At the SevenNet-0 (machine-learned potential) level, Mo2CoNi in Pmmm shows an incompressibility of 264 GPa.
According to PET-OMAD-S (machine-learned potential), L21 TiRu2Al has an incompressibility of 203 GPa.
At the MACE-MPA-0 (machine-learned potential) level, CsCl-type CaCd shows an incompressibility of 27 GPa.
At the DFT (PBEsol) level, padmaite (PdBiSe) shows an incompressibility of 95 GPa.
According to PET-MAD-S 1.6 (machine-learned potential), trigonal AuPd2In in P-3m1 has an incompressibility of 122 GPa.
At the DFT (PBEsol) level, geikielite (magnesium titanium trioxide) in R-3 shows an incompressibility of 175 GPa. When it is measured, the bulk modulus is 161 GPa (single crystal, high-pressure single-crystal X-ray diffraction).
According to DFT (PBEsol), tetragonal InGaN2 in P-4m2 (-1.2% uniaxial deformation along [001]) has an incompressibility of 162 GPa.
According to PET-OMAD-S (machine-learned potential), cubic HgPb3F8 in Pm-3m has an incompressibility of 80 GPa.
At the DFT (PBEsol) level, antifluorite dirubidium telluride in Fm-3m shows an incompressibility of 13 GPa.
According to DFT (PBEsol), smithsonite (zinc(II) carbonate) in R-3c has an incompressibility of 131 GPa. Experiment gives it a bulk modulus of 124 GPa (compression equation of state).
According to PET-OMAD-S (machine-learned potential), HfPtSi in F-43m has an incompressibility of 155 GPa.
According to DFT (r2SCAN), cubic molybdenum dihydride (MoH2) in Fm-3m has an incompressibility of 219 GPa.
At the PET-OMAD-S (machine-learned potential) level, tetragonal AlGaN2 in I-42d shows an incompressibility of 188 GPa.
According to DFT (PBEsol), cubic dimagnesium silicide has an incompressibility of 56 GPa. As measured, it has a bulk modulus of 57 GPa.
According to PET-OMAD-S (machine-learned potential), rock-salt LaS in Fm-3m has an incompressibility of 102 GPa. Experiment gives LaS (Fm-3m) a bulk modulus of 83 GPa (fcc).
At the SevenNet-0 (machine-learned potential) level, HfTiCN in P4/mmm shows an incompressibility of 271 GPa.
According to DFT-LDA, cubic Hg4TeS3 in P-43m has an incompressibility of 60 GPa.
According to DFT (PBEsol), hexagonal VTaC2 in P-6m2 has an incompressibility of 259 GPa.
At the DFT (PBEsol) level, rocksalt calcium monosulfide (-1.5% equibiaxial strain in (001)) shows an incompressibility of 68 GPa. Experimentally, unstrained CaS (Fm-3m) has a bulk modulus of 64 GPa.
According to MACE-MPA-0 (machine-learned potential), hexagonal Au2BiSn in P-6m2 has an incompressibility of 68 GPa.
According to DFT (PBEsol), tetragonal KNaTe in P4/nmm has an incompressibility of 18 GPa.
At the DFT (PBEsol) level, trigonal Cs2PtC2 in P-3m1 shows an incompressibility of 38 GPa.
According to PET-OMat-S+D3(BJ) (machine-learned potential), cubic Mg3PbSe4 in P-43m has an incompressibility of 42 GPa.
According to DFT (PBEsol), wurtzite BP in P63mc has an incompressibility of 170 GPa. Measurements on BP (F-43m) find a bulk modulus of 173 GPa.
According to DFT (PBE), cubic Cs4I3Cl in Im-3m has an incompressibility of 15 GPa.
At the DFT (PBEsol) level, In3PAsSb in Imm2 shows an incompressibility of 54 GPa.
At the MACE-MPA-0 (machine-learned potential) level, hexagonal LuPdGe in P63mc shows an incompressibility of 112 GPa.
At the DFT (PBEsol) level, cubic ScPt2 in Fd-3m shows an incompressibility of 202 GPa.
According to PET-OMat-S (machine-learned potential), trigonal NbSiC2 in P3m1 has an incompressibility of 185 GPa.
According to DFT (PBEsol), hexagonal YGa2 in P6/mmm has an incompressibility of 81 GPa.
According to DFT (PBEsol), metallic silver (Ag) has an incompressibility of 119 GPa. When it is measured, the bulk modulus is 103.6 GPa (fcc, 298 K).
According to DFT (PBEsol), trigonal ZrSiC2 in P3m1 (-1.5% equibiaxial strain in (0001)) has an incompressibility of 174 GPa.